HSE run on UPt2Sn (space group P6_3/mmc), under biaxial strain of +0.8% in the (0001) plane (remark: doubtful) finished: cell volume per atom = 22 Å³/atom
GGA-PBEsol run on AgFe2SbTe4 (space group I-42m) (remark: not the ground state; doubtful: two programs disagree under PBEsol) finished: cell volume per atom = 29 Å³/atom
r²SCAN run on Ni5GaP (space group P4/mmm), under biaxial strain of +1% in the (100) plane finished: cell volume per atom = 11 Å³/atom
rVV10 run on C14H8Hg2I4S6 (space group P-1) finished: cell volume per atom = 18 Å³/atom [measured: volume = 17.91 Å³/atom (100 K, diffraction)]